compound & space group & expt. & method & remark & result \\
\hline
Ti3SiO6 & P-1, no. 2 & - & r²SCAN+U & - & largest atomic magnetic moment 0.99 μB; Js 0.00 T; energy change from FM to the most stable non-FM ordering -26 meV per magnetic atom \\
Sr8Ni4O15 & C2/m & - & r2SCAN & - & largest atomic magnetic moment 0.64 μB; Js 0.00 T; absolute value of the spin polarization at EF 0.00 %; energy change from FM to the most stable non-FM ordering -38.4 meV per magnetic atom \\
NdCoAsO & P4/nmm, no. 129 & ordered moment 1.39 μB (tetragonal ZrCuSiAs type, for Nd, 0.3 K, powder neutron diffraction) & r2SCAN & 4f moments left out; the magnetic order is undecided & largest atomic magnetic moment 0.64 μB; Js 0.10 T; absolute value of the spin polarization at EF 35 %; energy change from FM to the most stable non-FM ordering 0.0 meV per magnetic atom \\
Ni6MnFe2Si3O16 & R3m & - & r2SCAN & the magnetic order is undecided & largest atomic magnetic moment 4.15 μB; Js 0.73 T; energy change from FM to the most stable non-FM ordering -101 meV per magnetic atom \\
Ni2HfZrS6 & R3, no. 146 & - & r²SCAN+rVV10 & - & largest atomic magnetic moment 1.33 μB; Js 0.00 T; energy change from FM to the most stable non-FM ordering -94 meV per magnetic atom \\
Mo3Mn & P4/nmm, no. 129 & - & r2SCAN & - & largest atomic magnetic moment 3.47 μB; Js 0.00 T; absolute value of the spin polarization at EF 0.00 %; energy change from FM to the most stable non-FM ordering -127 meV per magnetic atom \\
Y2CuHfO6 & P21/m & - & r2SCAN & - & largest atomic magnetic moment 0.56 μB; Js 0.00 T; energy change from FM to the most stable non-FM ordering -108 meV per magnetic atom \\
CaYTi2O6 & Pc, no. 7 & - & r²SCAN+U & - & largest atomic magnetic moment 0.61 μB; Js 0.10 T; energy change from FM to the most stable non-FM ordering 3 meV per magnetic atom \\
CaCuZnMnSe4 & P3m1, no. 156 & - & r2SCAN & - & largest atomic magnetic moment 4.24 μB; energy change from FM to the most stable non-FM ordering -111 meV per magnetic atom \\
InRuO4 & P21212 & - & r2SCAN & - & largest atomic magnetic moment 1.39 μB; Js 0.00 T; energy change from FM to the most stable non-FM ordering -168 meV per magnetic atom \\
Sc4B3Bi & Pcca & - & r2SCAN & the magnetic order is undecided & largest atomic magnetic moment 0.33 μB; Js 0.05 T; absolute value of the spin polarization at EF 19 %; energy change from FM to the most stable non-FM ordering 0.0 meV per magnetic atom \\
VTe2 & Pa-3 & - & r²SCAN+rVV10 & - & largest atomic magnetic moment 2.55 μB; Js 0.45 T; energy change from FM to the most stable non-FM ordering 22 meV per magnetic atom \\